Computed values

Q: What does r2SCAN+rVV10 give for Hf3Si2 (space group P4/mbm, tetragonal)?
A: The magnetization M is 0.0 μB/atom.

Task: estimate the r2SCAN meta-GGA result for ditungsten carbide (space group P-31m, trigonal).
Answer: mean atomic volume 12 Å³/atom

Q: What does r2SCAN meta-GGA give for Dy2Fe14Al3(01-15) surface (space group R-3m, rhombohedral)?
A: The surface energy per unit area is 2.0 J/m2.

Q: What does r2SCAN+rVV10 give for the (13-1) surface of AgSn2As3 (space group Cc)?
A: The surface energy per unit area is 0.7 J/m2.

Task: estimate the r2SCAN+rVV10 result for BiSb3S6 (space group Pmc21, orthorhombic).
Answer: B0 32 GPa

Q: What does RPBE give for MgZn3O4(010) surface (space group Pmc21, orthorhombic)?
A: The DFT (RPBE) adsorption energy for H* is 0.23 eV.

Task: estimate the r2SCAN meta-GGA result for Ba2CaTeO6 (space group Fm-3m, cubic).
Answer: mean atomic volume 15 Å³/atom

Task: estimate the r2SCAN meta-GGA result for Gd3Fe2Ni7 (space group R-3m, rhombohedral).
Answer: modulus of rigidity (G) 61 GPa and Young's modulus of elasticity 158 GPa

Task: estimate the r2SCAN+U result for a neutral O vacancy defect (Vac_O) in Na2CoGeO4 (space group Pmn21, orthorhombic) (at the O-rich extreme).
Answer: energy of formation 4.2 eV

Task: estimate the r2SCAN meta-GGA result for Nb2CrB2 (space group P4/mbm).
Answer: modulus of rigidity (G) 201 GPa and Young's modulus of elasticity 483 GPa

Q: What does r2SCAN+rVV10 give for Gd4PbSb2(211) surface (space group I-42d, tetragonal)?
A: The surface energy per unit area is 1.2 J/m2.

Task: estimate the HSE06 hybrid DFT result for SmTaN2 (space group Pnma) (remark: 4f levels left out).
Answer: calculated bandgap energy 0.0 eV

Q: What does HSE06 hybrid DFT give for Ca3MoN4 (space group Pmn21, orthorhombic)?
A: The E_f is -1.0 eV/atom.

Task: estimate the HSE06 hybrid DFT result for bismuth disulfide (space group C2/m, monoclinic).
Answer: calculated minimum direct band gap 1.91 eV and calculated electronic band gap Eg with SOC included 1.23 eV
When BiS2 (C2/m) is measured, the optical gap is 1.1 eV (at an unstated temperature, by UV-Vis-NIR spectroscopy).

Q: What does G0W0 with spin-orbit coupling give for RbLaSiS4 (space group Pnma, orthorhombic)?
A: The calculated bandgap energy is 4.5 eV.

Task: estimate the r2SCAN meta-GGA result for CeVN2 (space group Pmmn).
Answer: mean atomic volume 12 Å³/atom

Q: What does r2SCAN+rVV10 give for rubidium lead bromide(011) surface (space group Cmcm, orthorhombic)?
A: The surface energy per unit area is 0.3 J/m2.

Task: estimate the r2SCAN meta-GGA result for Y3BiS6 (space group P21, monoclinic).
Answer: ε_elec from r2SCAN 7.41

Q: What does r2SCAN meta-GGA give for AgC3O5N5(011) surface (space group P21/c, monoclinic)?
A: The ionization potential is 6.9 eV.

Q: What does r2SCAN meta-GGA give for Tm7Ta8MoC16 (space group P-1) (remark: 4f moments left out)?
A: The magnetization M is 0.0 μB/atom.

Task: estimate the r2SCAN+U result for Ba2VO4 (space group I4/mmm, tetragonal).
Answer: E_f -2.9 eV/atom

Task: estimate the r2SCAN+rVV10 result for AgCuIn2Te4(101) surface (space group I-4, tetragonal).
Answer: surface energy per unit area 0.5 J/m2

Q: What does r2SCAN meta-GGA give for AgPtPS2 (space group Cmc21)?
A: The ρ_calc is 7.19 g cm⁻³, the decomposition energy (negative if stable) is 10 meV/atom and the E_coh is 4.01 eV/atom.

Q: What does DD-r2SCANH with spin-orbit coupling give for TlPaO3 (space group Pm-3m, cubic)?
A: The calculated bandgap energy is 4.3 eV.

Q: What does r2SCAN meta-GGA give for Hf6In2N (space group P-3m1, trigonal)?
A: The elongation of the Wulff shape is 1.18, the flatness of the Wulff polyhedron is 1, the Wulff area ratio A_{hkl}/A_total for the dominant form is 36 %, the area-weighted mean surface energy from the Wulff construction is 1.719 J/m2, the 5 nm particle formation energy is -0.313 eV/atom and the sphericity of the equilibrium crystal shape is 0.94.

Task: estimate the rev-vdW-DF2 result for Ga7AlSe20 (space group Cm).
Answer: ρ_calc 4.98 g cm⁻³ and decomposition energy (negative if stable) 20 meV/atom

Task: estimate the r2SCAN+rVV10 result for the (10-10) surface of NiAs-type VP (space group P63/mmc).
Answer: surface energy per unit area 2.0 J/m2

Task: estimate the the study of a defect in DD-RSH-CAM (in r2SCAN's lattice) result for antisite Zr on the Hf sublattice (Zr_Hf) in HZO (space group P21/c, monoclinic).
Answer: donor level below the CBM (DD-RSH-CAM) 5.38 eV, defect acceptor ionization energy EA − EV from DD-RSH-CAM 5.92 eV and DD-RSH-CAM energy separation between the deepest defect level and the nearer of the VBM and CBM 1.19 eV

Q: What does the study of adsorption in HSE06 (starting from r2SCAN's structures) give for Ti3Ru4Si(01-18) surface (space group R-3m, rhombohedral)?
A: The E_ads of CO (HSE06) is -2.482 eV.

Q: What does DFT-LDA give for Hf5N2 (space group C2/c, monoclinic)?
A: The B0 is 183 GPa.

Q: What does r2SCAN+rVV10 give for Na3Zn2O4 (space group Pnnm, orthorhombic)?
A: The E_f is -1.5 eV/atom.

Q: What does r2SCAN meta-GGA give for Sr3In2O6 (space group I4/mmm, tetragonal) (remark: or more)?
A: The highest hole effective mass in any crystal direction is 50 mₑ.